Lu2O2Te (I4/mmm); r2SCAN; bulk elastic modulus 92 GPa
Al7Os5W (I4mm); r2SCAN; bulk elastic modulus 231 GPa
Bi4Ba3O12 (Im-3m); r2SCAN; bulk elastic modulus 122 GPa
ordered Ge0.5Si0.5Se2 (I-4); r2SCAN; bulk elastic modulus 4 GPa
Zr3Ir3GaSi2 (P-62m); PBEsol; bulk elastic modulus 214 GPa
WV12Ta6TiS38 (P1); r2SCAN; bulk elastic modulus 39 GPa
HfZrNi2 (Amm2); r2SCAN; bulk elastic modulus 155 GPa
W8Se11S14 (P-3); r2SCAN+rVV10; bulk elastic modulus 43 GPa
ZnKAs (P63/mmc); r2SCAN+rVV10; bulk elastic modulus 38 GPa
ScRu3Al2 (Cmmm); r2SCAN; bulk elastic modulus 183 GPa
rock-salt lanthanum monoxide (Fm-3m); r2SCAN; bulk elastic modulus 135 GPa
ordered In0.5Al0.5F3 (R-3); r2SCAN; bulk elastic modulus 30 GPa
B20 cobalt monosilicide; PBEsol; bulk elastic modulus 242 GPa [experiment: bulk modulus = 207 GPa]
copper indium selenide (P3m1); r2SCAN+rVV10; bulk elastic modulus 72 GPa [experiment: CuInSe2 (I-42d): bulk modulus = 72 GPa (X-ray diffraction in a diamond anvil cell)]
Al2Ni3Sc (P-3m1); r2SCAN; bulk elastic modulus 150 GPa
Ti2Re2Rh2AlSi2 (I4/mmm); r2SCAN; bulk elastic modulus 232 GPa